DFT results

crystal & symmetry & system & method & remark & result & expt. \\
\hline
Cr₂GaC MAX phase & - & neutral v_Ga, 32-atom cell & GGA-PBEsol & - & density of states within about 0.4 eV of the Fermi level 0.859 states/eV per atom & - \\
SiSn & P3m1 & - & BLYP & doubtful & density of states within about 0.4 eV of the Fermi level 0.148 states/eV per atom & - \\
L21 NbRu₂Al & - & neutral v_Nb, 32-atom cell & r²SCAN+rVV10 & - & density of states within about 0.4 eV of the Fermi level 0.412 states/eV per atom & - \\
Ni₂TlS₂ & I4/mmm & Mn_Ni, 1 in 10 & GGA-PBEsol & - & density of states within about 0.4 eV of the Fermi level 0.876 states/eV per atom; spin polarisation near the Fermi level 6.05 %; net spin moment of the cell 1.579 μB; largest spin moment on one atom 1.835 μB & - \\
SrRuO₃ & Imma & - & SCAN & - & density of states within about 0.4 eV of the Fermi level 0.835 states/eV per atom; largest spin moment on one atom 0.002 μB & SrRuO3 (Pnma): ordered moment = 1.4 μB (for Ru, at a low temperature, by neutron diffraction, on a powder) \\
Ti6SeS5 & P-6m2 & Te substituting for S (site 2 of 3), 20% Te & GGA-PBE & doubtful: the average over energy may be far from the value at the Fermi level itself, and can even change the other way & density of states within about 0.4 eV of the Fermi level 0.703 states/eV per atom & - \\
Mo3Sb7 & Im-3m & P substituting for Sb (7-fold site), 1 in 28 & GGA-PBEsol & doubtful & density of states within about 0.4 eV of the Fermi level 0.687 states/eV per atom & - \\
Ta2NbSi6 & C222 & - & r²SCAN & - & density of states within about 0.4 eV of the Fermi level 0.287 states/eV per atom & - \\